Formula	Space group	System	Theory	Remark	Result	experiment
portlandite (CaH2O2)	-	-	PBE+D3(BJ)	doubtful	minimum first-shell distance around O 0.973 Å; longest O bond length in the first coordination shell 0.973 Å	-
antifluorite Mg2Pb	-	under uniaxial strain of -1.5% in the [001] direction	WC+SOC	-	density of states within about 0.2 eV of the Fermi energy 0.146 states/eV per atom	-
Rb2NiF6	Fm-3m, cubic	under biaxial strain of +2% in the (001) plane	PBEsol	-	calculated direct band gap 1.709 eV	-
BaHfN2	R3m	+2.4% biaxial strain in the (0001) plane	HSE06@PBE	-	calculated bandgap 2.44 eV	unstrained BaHfN2 (P4/nmm): band gap 2.17 eV (polycrystal, optical absorption edge)
BeZnSeTe	P3m1, trigonal	-	PBE	without LO-TO splitting	highest Γ-point phonon frequency 492 cm⁻¹	-
Mo2S2SeTe	P3m1	-	PBE+D3(BJ)	-	V/N 19.3 A^3/atom	-
Ge2SbGaTe5	P3m1, trigonal	-	rev-vdW-DF2	-	V/N 28.4 A^3/atom	-
B1 InN	-	in the unit cell of HfN	WC	-	calculated bandgap 0.62 eV	unstrained InN (phase not stated): band gap 0.7 eV (typical value)